{"compound": "VO2(B)", "system": "(001)-oriented surface, slab thickness = 6.2 Å", "method": "DFT (r2SCAN)", "remark": "doubtful: it includes the strain energy of another functional's geometry", "γ_surf [J m-2]": 0.69}
{"compound": "monoclinic TiGeSi2O8", "space_group": "No. 5", "method": "MACE-MPA-0 (machine-learned potential)", "mean atomic volume [Å^3/atom]": 16.7}
{"compound": "trigonal TiSn2S4Se2", "space_group": "No. 156", "system": "neutral Se monovacancy (next to 3 Ti), 36 atoms per supercell", "method": "r2SCAN+D3(BJ)", "largest atomic spin magnetic moment [μ_B]": 0.583}
{"compound": "tetragonal LaIrP", "space_group": "No. 109", "expt.": "a = 4.149, c = 14.278 Å (X-ray diffraction)", "method": "DFT-PBEsol", "unit-cell parameter a [Å]": 4.118, "length of lattice vector c [Å]": 14.21}
{"compound": "ordered ZrSe0.25S1.75", "system": "two-dimensional crystal", "method": "DFT (r2SCAN)", "⟨dNN⟩ [Å]": 2.576, "distance between the outermost atomic planes [Å]": 3.058, "unit-cell parameter a [Å]": 7.411, "average distance d_avg from Zr to the 6 nearest atoms [Å]": 2.586}
{"compound": "AuBr", "space_group": "P42/ncm", "system": "sheet, 3 layers", "method": "revTPSS", "ionisation energy [eV]": 5.28}
{"compound": "trigonal CsTlI2", "space_group": "No. 164", "system": "(10-10)-oriented surface, slab thickness = 4.5 Å", "method": "DFT-PBE", "⟨dNN⟩ [Å]": 3.523, "z_max − z_min of the slab's atomic positions [Å]": 2.096, "minimum nearest-neighbour distance [Å]": 3.455}
{"compound": "orthorhombic TiRuO4", "space_group": "No. 65", "method": "MACE-MPA-0 (machine-learned potential)", "mean atomic volume [Å^3/atom]": 10.9}
{"compound": "SnPb3Se2Te2", "space_group": "C2/m", "system": "(100) surface, 7.2 Å film", "method": "DFT-PBE", "remark": "doubtful: it includes the strain energy of another functional's geometry", "γ_surf [J m-2]": 0.32}
{"compound": "orthorhombic ordered Sn2.25Si0.75O4", "space_group": "No. 21", "system": "neutral O monovacancy (site 5 of 6), 28-atom supercell, referenced to the pure elements", "method": "r2SCAN+rVV10", "remark": "doubtful: it includes the strain energy of another functional's geometry", "E_f [eV]": 3.91}
{"compound": "tetragonal GeSc2S4", "space_group": "No. 119", "system": "(100)-oriented surface, slab thickness = 5.2 Å", "method": "hybrid DFT (HSE06)", "calculated band gap Eg [eV]": 1.77}
{"compound": "orthorhombic TiGeO4", "space_group": "No. 65", "system": "(010)-oriented surface, slab thickness = 6.5 Å", "method": "DFT-PBE", "ionisation energy [eV]": 7.83}
{"compound": "SiSSe", "system": "substitutional Bi on the Se site in a sheet, 1 of 12 replaced", "method": "MACE-MPA-0 (machine-learned potential)", "ΔE_sub [eV]": 1.41}
{"compound": "orthorhombic TiTa2NbC4", "space_group": "No. 65", "system": "substitutional B on the C site (next to 1 Nb, 4 Ta and 1 Ti), doped with 12.5% boron", "method": "DFT-PBEsol", "mean density of states in a window of roughly ±0.4 eV centred on EF [states/eV per atom]": 0.319}
{"compound": "tetragonal PbSi4C5", "space_group": "No. 82", "system": "neutral Si monovacancy, 30-atom supercell, referenced to the pure elements", "method": "DFT (LDA)", "remark": "doubtful: it includes the strain energy of another functional's geometry", "E_f [eV]": 8.16}
{"compound": "L12 Cu3Pd", "space_group": "Pm-3m", "expt.": "a = 3.7 Å (L1_2 (AuCu3 type), composition approximate)", "method": "DFT-PBE", "crystal density [g/cm3]": 9.610, "⟨dNN⟩ [Å]": 2.628, "unit-cell parameter a [Å]": 3.716, "average distance d_avg from Pd to the 12 nearest atoms [Å]": 2.628, "average distance d_avg from Cu to the 12 nearest atoms [Å]": 2.628}
{"compound": "tetragonal In2Al5As7", "space_group": "No. 119", "system": "neutral As monovacancy (site 2 of 4), 28-atom supercell, referenced to the pure elements", "method": "DFT-PBEsol", "E_f [eV]": 2.78}
{"compound": "Sn4SiC4Ge", "space_group": "I-4", "method": "hybrid DFT (HSE06)", "remark": "doubtful: it includes the strain energy of another functional's geometry", "ΔH_mix relative to Si5C4Ge (I-4) and Sn5C4Ge (I-4) [meV/atom]": 25.26}
{"compound": "rhombohedral GaBP2", "space_group": "No. 160", "system": "(11-20)-oriented surface, slab thickness = 7.0 Å", "method": "DFT-PBE", "ionisation energy [eV]": 5.37}
{"compound": "rhombohedral PdNi", "space_group": "No. 166", "system": "(10-10)-oriented surface, slab thickness = 4.7 Å", "method": "DFT-PBE", "γ_surf [J m-2]": 1.64}
{"compound": "trigonal ZrSiC2", "space_group": "No. 156", "system": "(11-20)-oriented surface, slab thickness = 6.6 Å", "method": "DFT-PBEsol", "remark": "doubtful: the cells may differ in a second way, such as a distortion that only some of them made, so their differences needn't come from the stated change", "ionisation energy [eV]": 3.71}
{"compound": "ilmenite-type LiNbO3", "space_group": "No. 148", "system": "(0001)-oriented surface, slab thickness = 9.5 Å", "expt.": "LiNbO3 (R3c): electron affinity = 1.5 eV", "method": "DFT-PBEsol", "electron affinity (EA) [eV]": 2.73}
{"compound": "TaNbN2", "space_group": "Imm2", "system": "(100) surface, 8.7 Å film", "method": "PET-OMAD-S (machine-learned potential)", "γ_surf [J m-2]": 3.26}
{"compound": "zinc-blende ZnSe", "space_group": "F-43m", "system": "neutral Se interstitial, 32-atom cell, Se-rich", "method": "DFT-PBE", "E_f [eV]": 2.32}
{"compound": "MgV2O6", "space_group": "C2/m", "system": "(110) surface, 9.6 Å film", "method": "PBE+U", "electron affinity (EA) [eV]": 4.44}
{"compound": "monoclinic WMo6", "space_group": "No. 12", "method": "EAM (force field)", "remark": "without LO-TO splitting", "highest optical phonon frequency at Γ [cm⁻¹]": 272}
{"compound": "rhombohedral ZnGeAs2", "space_group": "No. 160", "system": "(11-20)-oriented surface, slab thickness = 4.0 Å", "method": "DFT-PBEsol", "γ_surf [J m-2]": 0.49}
{"compound": "tetragonal Fe3Co2Ni", "space_group": "No. 123", "system": "(110)-oriented surface, slab thickness = 8.0 Å", "method": "MACE-MPA-0 (machine-learned potential)", "γ_surf [J m-2]": 2.26}
{"compound": "BaSeO3", "space_group": "P21/m", "system": "(100) surface, 8.9 Å film", "method": "PBE0@PBE", "calculated min. direct gap [eV]": 6.102}
{"compound": "MoSi2-type Ti2Zn", "space_group": "No. 139", "system": "(001)-oriented surface, slab thickness = 10.7 Å", "method": "DFT (LDA)", "remark": "doubtful: it includes the strain energy of another functional's geometry", "γ_surf [J m-2]": 2.63}
{"compound": "GaAlP2", "space_group": "P3m1", "system": "(11-20) surface, 5.8 Å film", "method": "HSE06@PBE", "ionisation energy [eV]": 6.18}
{"compound": "monoclinic CoNiAl5", "space_group": "No. 8", "system": "(010)-oriented surface, slab thickness = 4.2 Å", "method": "DFT-PBE", "remark": "doubtful: it includes the strain energy of another functional's geometry", "γ_surf [J m-2]": 1.38}